{"compound": "WTeO5", "space_group": "P21", "method": "HSE", "calculated band gap [eV]": 3.59}
{"compound": "α-GeSe", "method": "r2SCAN+D4", "volume [Å³/atom]": 24.1, "observed": "volume 22.91 Å³/atom (diffraction)"}
{"compound": "YPS", "space_group": "Pnma", "method": "r²SCAN", "magnetic moment [μB/atom]": 0.00}
{"compound": "Zr2Tc3Co", "space_group": "R-3m", "system": "spin-restricted", "method": "r²SCAN", "density [g/cm³]": 9.17, "cohesive energy [eV/atom]": 6.10, "states at Fermi level [per eV per atom]": 1.349}
{"compound": "hexagonal ZrP", "space_group": "P63/mmc", "method": "phonons alone in r2SCAN, at 300 K", "mean free path of electrons at 300 K in r2SCAN [nm]": 9.1}
{"compound": "Na2PtSe2", "space_group": "Cmc21", "method": "r2SCAN+rVV10", "calculated Kane energy of the transition across the least direct gap [eV]": 0.09, "calculated height of the onset of absorption above the band gap [eV]": 0.60}
{"compound": "Er3CuSiS7", "space_group": "P63", "method": "HSE", "remark": "4f levels left out", "calculated band gap [eV]": 2.85}
{"compound": "Na5H5B6O14", "space_group": "P-1", "method": "HSE", "calculated least direct gap [eV]": 6.09, "density [g/cm³]": 2.24, "energy above competing phases [meV/atom]": 62}
{"compound": "Li3Co2Ge2", "space_group": "R-3m", "method": "r²SCAN", "density [g/cm³]": 5.28, "energy above competing phases [meV/atom]": 26, "cohesive energy [eV/atom]": 3.37, "states at Fermi level [per eV per atom]": 0.35}
{"compound": "tetragonal PbSnF4", "method": "HSE", "calculated band gap [eV]": 4.41, "observed": "PbSnF4 (fluorite, Fm-3m): band gap 3.5 eV (quenched to room temperature)"}
{"compound": "NaGa2", "space_group": "Imma", "method": "r²SCAN", "density [g/cm³]": 4.43, "cohesive energy [eV/atom]": 2.45, "states at Fermi level [per eV per atom]": 0.39}
{"compound": "Hf3GeO8", "space_group": "P2/c", "method": "r²SCAN", "remark": "without LO-TO splitting", "highest zone-center phonon [cm-1]": 768}